Calculated properties

## CaFe2O4-type SrSc₂O₄
DD-RSH-CAM with spin-orbit coupling results
calculated lowest direct band-to-band transition energy minus band gap in DD-RSH-CAM: 0.00 eV

## Ti₃MnCo₄ (space group Im-3m), (321) slab
r2SCAN results
surface energy σ: 2.64 J/m2

## YGa₃N₄ (space group Cm)
r2SCAN results
r2SCAN-BTE phonon thermal conductivity at room temperature, maximised over all directions: 35.36 W m-1 K-1

## Nb2NiAs (space group P21/m)
phonons alone in r2SCAN, at 300 K results
electronic mean free path ℓ at room temperature from r²SCAN, with any spin–orbit coupling correction included: 3.4 nm
resistivity due to phonon scattering at room temperature, calculated with the r2SCAN functional and any correction for spin-orbit interaction: 51.92 uOhm cm

## ceria (CeO₂)
r2SCAN+U results
volume per atom: 13.4 Å³ per atom
experiment: volume 13.18 Å³/atom (298 K, diffraction)

## alpha2-Ti₃Al, (0001) slab
r2SCAN results
surface energy σ: 2.18 J/m2

## CaSnTeO₆ (space group P312)
G0W0@r2SCAN, before the exciton results
calculated Eg (G0W0, no excitonic correction): 5.41 eV

## KAgO (space group I4/mmm), (110) slab
r2SCAN results
surface energy σ: 0.28 J/m2

## Ruddlesden-Popper Sr₄Fe₃O₁₀
r2SCAN results
shear modulus G: 86 GPa
Young's modulus (Y): 216 GPa

## RbCO₂N₄ (space group C2/c)
a calculation of effective masses (r2SCAN on HSE06's structure, without spin-orbit coupling) results
conduction-band density of states effective mass: 11.20 m₀
hole density-of-states effective mass: 19.22 m₀
mean hole effective mass mh*: 28.67 m₀
minimum energy separation to the next conduction band for states near the CBM: 0.07 eV
smallest principal value of the conduction-band effective mass tensor: 2.35 m₀
abs(Ec↑ − Ec↓): 0.00 eV

## pyrochlore La₂Sn₂O₇
r2SCAN with the gap of HSE06, with independent particles results
film extinction coefficient at 365 nm: 0.00
thin-film refractive index (n) at λ = 365 nm: 2.09

## Tl₃ScSe₃ (space group P2₁/m)
r2SCAN+rVV10 results
shear modulus G: 13 GPa
Young's modulus (Y): 33 GPa

## Ca₂CdSb₂ (space group Pnma), temperature: 900, bands: hse06, doping: 19
r2SCAN's bands fitted to HSE06's (with spin-orbit coupling) results
bandgap of the input band structure (HSE06 with spin-orbit coupling, negative if the bands overlap): 0.43 eV

## Ga₂AlN₃ (space group Cmc2₁)
HSE06 with spin-orbit coupling results
CBM spin splitting (HSE06): 0.000 meV
bandgap calculated using HSE06 with SOC: 4.04 eV
fraction of the valence-band-edge spin texture along a single axis (HSE06): 70 %
HSE06 spin splitting at the valence band maximum: 0.000 meV
HSE06 k-linear spin-splitting coefficient at the VBM: 0.0889 eV Å
linear spin-splitting coefficient at the conduction band minimum (HSE06): 0.01 eV Å
experiment: Ga2AlN3 (alloy, P63mc): band gap 4.09 eV (film, photoluminescence peak)

## La₄Pb₂O (space group I4/mmm)
r2SCAN, from the optical spectrum results
Drude plasma frequency: 2.16 eV

## ordered TiIn₀.₂Al₀.₈ (space group P4/mmm)
r2SCAN, from the optical spectrum results
Drude plasma frequency: 4.22 eV

## Th₂PbC (space group R-3m), (10-14) slab
r2SCAN results
surface energy σ: 0.97 J/m2

## La₃BiO (space group Pm-3m)
Meep, on r2SCAN+rVV10 results
contrast of the reticle's dense line/space pattern: 93.2 %
mask ΔBF between two pitches: 13.4 nm

## GaSiTe (space group R-3m)
r2SCAN+D4 results
shear modulus G: 23 GPa
Young's modulus (Y): 57 GPa

## AgAlO₂ (space group P6₃/mmc)
r2SCAN+U results
net spin moment: 0.00 μ_B/atom

## SrMgB2O5 (space group P21/c)
r2SCAN results
D_calc: 3.50 g/cc
energy above the lowest-energy combination of other phases: 0 meV/atom
atomisation energy per atom: 6.29 eV/atom
experiment: density 3.499 g/cm³ (calculated from X-ray cell, X-ray diffraction)

## β-Sr₂SiO₄ (space group P2₁/c)
Slack's formula on r2SCAN's elastic constants results
lattice thermal conductivity estimated with the Slack equation at room temperature: 3.81 W m-1 K-1

## Th₂Se₃ (space group Pnma)
r2SCAN+rVV10 results
remark: the magnetic order is undecided
maximum atomic magnetic moment μ_max: 0.05 Bohr magnetons
μ0M: 0.02 T
Fermi-level spin polarization magnitude: 28 %

## SrNi5As3 (space group Cmcm)
r2SCAN results
volume per atom: 14.9 Å³ per atom

## ZrSnO3 (space group R-3)
HSE06+D3 results
net spin moment: 0.00 μ_B/atom

## AgTe₂ (space group Pa-3)
r2SCAN results
formation energy per atom: -0.04 eV/atom

## Ba₂Mn₂Bi₂O (space group P6₃/mmc)
r2SCAN+rVV10 results
bulk modulus K: 45 GPa

## Sr4HfO6 (space group R-3c)
r2SCAN results
shear modulus G: 52 GPa
Young's modulus (Y): 132 GPa

## KAlSb₄ (space group Pnma)
Boltzmann equation in r2SCAN+rVV10 results
r2SCAN BTE coherent share of κ_lat at room temperature: 5.00 %
anisotropy factor κ_lat(max)/κ_lat(min) at room temperature from the BTE with the r2SCAN meta-GGA: 4.17
lowest directional κL at room temperature (r2SCAN, phonon BTE): 0.79 W m-1 K-1
average relative linewidth ⟨Γ/ω⟩ at room temperature from the r2SCAN phonon Boltzmann equation: 1.40 %
average lattice thermal conductivity at room temperature from the Boltzmann transport equation with r2SCAN: 1.64 W m-1 K-1

## CaMgZnAs₂ (space group P3m1), temperature: 300
Boltzmann equation in r2SCAN+rVV10 results
isotropically averaged lattice contribution to the thermal conductivity at room temperature (vdW-corrected r2SCAN): 4.81 W m-1 K-1
lowest directional κL at room temperature (r2SCAN, phonon BTE): 3.74 W m-1 K-1
anisotropy factor κ_lat(max)/κ_lat(min) at room temperature from the BTE with the r2SCAN meta-GGA: 1.43
average relative linewidth ⟨Γ/ω⟩ at room temperature from the r2SCAN phonon Boltzmann equation: 1.18 %
r2SCAN BTE coherent share of κ_lat at room temperature: 2.11 %

## BiSc(PO₄)₂ (space group I-4m2)
HSE06 results
calculated energy gap: 4.87 eV

## half-Heusler ScNiSb
r2SCAN results
r2SCAN-BTE phonon thermal conductivity at room temperature, maximised over all directions: 14.39 W m-1 K-1